{"formula": "MnSb2Se2Te2", "case": "2D sheet", "xc": "DFT-PBE", "electron effective mass [m_e]": 0.10}
{"formula": "YScN2 (yttrium scandium nitride)", "sg": "P4/mmm", "case": "ε_[100] = -4.5%, uniaxial", "xc": "PET-OMat-S (machine-learned potential)", "volume [Å³/atom]": 12.9}
{"formula": "GdYGe2 (gadolinium yttrium germanide)", "sg": "Amm2", "case": "under biaxial strain of +1% in the (100) plane", "xc": "DFT-PBEsol", "longest distance from Gd to its first shell of neighbours [Å]": 3.229, "strain normal to the (100) plane [%]": -0.595}
{"formula": "YAlN2 (yttrium aluminum nitride)", "sg": "P3m1", "xc": "DFT-PBE", "electron effective mass [m_e]": 0.24}
{"formula": "Fe4TeSeO12", "sg": "Cmmm", "xc": "DFT-PBEsol", "volume [Å³/atom]": 9.5}
{"formula": "Ti3AlN", "sg": "Pm-3m", "xc": "DFT (LDA)", "remark": "without LO-TO splitting", "highest zone-center phonon [cm-1]": 671}
{"formula": "ReO3-type molybdenum trioxide", "sg": "Pm-3m", "xc": "DFT-r2SCAN", "formation energy [eV/atom]": -1.95, "observed": "MoO3 (orthorhombic MoO3 type, Pnma): formation enthalpy = -180.3 kcal/mol, or -1.955 eV/atom (298 K)"}
{"formula": "Sn2Hg4S5Te", "sg": "P3m1", "case": "external pressure of 0.5 GPa", "xc": "DFT-PBE", "volume [Å³/atom]": 23.5}
{"formula": "ordered Si0.5Ge0.25Sn0.25", "sg": "Pmm2", "case": "+1.5% shear, axes [100] and [001]", "xc": "DFT-PBEsol", "lowest optical phonon at the zone centre (negative if imaginary) [cm⁻¹]": 71.81}
{"formula": "Sb2SeTe2", "case": "2D sheet, both in-plane lattice constants changed by -0.5%", "xc": "HSE06@PBE", "remark": "doubtful: the step to a band edge, which was taken from another method's bands, may not hold here", "calculated band gap [eV]": 1.23}
{"formula": "wurtzite GaN", "sg": "P63mc", "case": "at 6 GPa", "xc": "DFT-PBE", "volume [Å³/atom]": 11.4, "observed": "GaN (P63mc) at ambient pressure: volume = 11.52 Å³/atom (diffraction)"}
{"formula": "ordered GaAs0.75P0.25", "sg": "P-43m", "xc": "DFT-r2SCAN", "volume [Å³/atom]": 22.1}
{"formula": "intermetallic LaNi2Sn2", "sg": "I4/mmm", "xc": "MS2", "calculated band gap [eV]": 0.00}
{"formula": "BaPd2As2", "sg": "P4/mmm", "xc": "vdW-DF-cx", "density of states within about 0.2 eV of the Fermi level [states/eV per atom]": 0.387}
{"formula": "ordered GaP0.5As0.5", "sg": "P-4m2", "case": "fixed In2PAs cell", "xc": "PBEsol0", "calculated band gap [eV]": 0.00, "observed": "unstrained GaP0.5As0.5 (alloy, F-43m): band gap = 2.0 eV (300 K)"}
{"formula": "Pb4SeSTe2", "sg": "P4/mmm", "xc": "DFT (LDA)", "volume [Å³/atom]": 29.5}
{"formula": "intermetallic LiCdBi", "sg": "F-43m", "xc": "DFT-HSE06", "calculated band gap [eV]": 0.00}
{"formula": "Li2KBN2", "sg": "I4/mmm", "xc": "PET-OMat-S (machine-learned potential)", "shear modulus (Hill average) [GPa]": 23.71, "Young's modulus (Hill average) [GPa]": 62.48, "elastic constant C11 [GPa]": 76.39, "elastic constant C12 [GPa]": 61.40, "elastic constant C13 [GPa]": 34.92, "elastic constant C33 [GPa]": 99.10}
{"formula": "WNbS3Te", "sg": "Pmm2", "xc": "vdW-DF-cx", "calculated band gap [eV]": 0.00}
{"formula": "Ge2InSbTe5", "sg": "P3m1", "xc": "rVV10", "volume [Å³/atom]": 31.5}
{"formula": "epsilon-bismuth oxide", "xc": "DFT (LDA)", "calculated band gap [eV]": 2.15, "observed": "Bi2O3 (α): band gap = 2.85 eV (indirect)"}
{"formula": "intermetallic LiPt2Sn", "sg": "P63/mmc", "case": "under biaxial strain of +1.5% in the (0001) plane", "xc": "DFT-r2SCAN", "mean in-plane stress, positive in tension [GPa]": 3.291}
{"formula": "magnesium zirconate (MgZrO3)", "sg": "R3c", "xc": "SevenNet-0 (machine-learned potential)", "volume [Å³/atom]": 11.9}
{"formula": "BiSbSe3", "case": "2D sheet, both in-plane lattice constants changed by +4%", "xc": "rev-vdW-DF2", "energy relative to the unstrained cell [meV/atom]": 23.80, "mean in-plane stress, positive in tension [N/m]": 2.964}
{"formula": "InSc3O6 (indium scandium oxide)", "sg": "Cm", "xc": "SevenNet-l3i5 (machine-learned potential)", "shear modulus (Hill average) [GPa]": 46.80, "Young's modulus (Hill average) [GPa]": 126.6, "Poisson's ratio (Hill average)": 0.352, "longitudinal speed of sound in a polycrystal [km/s]": 6.747, "transverse speed of sound in a polycrystal [km/s]": 3.222, "elastic Debye temperature [K]": 462.0}
{"formula": "Ni2W2CS", "sg": "Pmn21", "xc": "DFT-PBE", "density of states within about 0.4 eV of the Fermi level [states/eV per atom]": 0.551}
{"formula": "rock-salt TiC", "sg": "Fm-3m", "xc": "DFT-PBEsol", "Poisson's ratio (Hill average)": 0.214, "longitudinal speed of sound in a polycrystal [km/s]": 10.15, "transverse speed of sound in a polycrystal [km/s]": 6.124, "elastic Debye temperature [K]": 938.8, "observed": "Poisson's ratio = 0.19 (face centered cubic), longitudinal speed of sound = 10.12 km/s (ceramic, ultrasonic pulse-echo), transverse speed of sound = 6.1 km/s (ceramic, 96% dense, pulse-echo ultrasonic), Debye temperature = 940 K (from elastic constants, per gram-atom of alloy)"}
{"formula": "RhCo", "sg": "P-6m2", "case": "+1.5% biaxial strain in the (11-20) plane", "xc": "DFT-PBEsol", "strain normal to the (11-20) plane [%]": -0.927}
{"formula": "CuI", "sg": "P4/nmm", "case": "+1% uniaxial strain along [110]", "xc": "PBE+D3(BJ)", "volume [Å³/atom]": 25.4, "observed": "unstrained CuI (F-43m): volume = 29.08 Å³/atom (diffraction)"}
{"formula": "chromium(III) selenide (Cr2Se3)", "sg": "R-3", "xc": "DFT (LDA)", "formation energy [eV/atom]": -0.49, "observed": "Cr2Se3 (γ): formation enthalpy = -246.7 kJ/mol (298.15 K, from Gibbs energy at 453 K and calorimetric entropies, electrochemical cell)"}
{"formula": "hexagonal tungsten carbide", "sg": "P-6m2", "xc": "DFT-PBE", "lattice constant a [Å]": 2.924, "lattice constant c [Å]": 2.850, "density [g/cm³]": 15.41, "mean distance to the nearest neighbour [Å]": 2.209, "shortest distance from W to its first shell of neighbours [Å]": 2.209, "longest distance from W to its first shell of neighbours [Å]": 2.209, "observed": "a = 2.906, c = 2.837 Å (hexagonal WC, ceramic, X-ray diffraction), density = 15.7 g/cm³ (α, hexagonal, 293 K)"}
{"formula": "TiPtTe4 (titanium platinum telluride)", "sg": "P2/m", "xc": "vdW-DF-C09", "density of states within about 0.2 eV of the Fermi level [states/eV per atom]": 0.575, "largest spin moment on one atom [μB]": 0.000}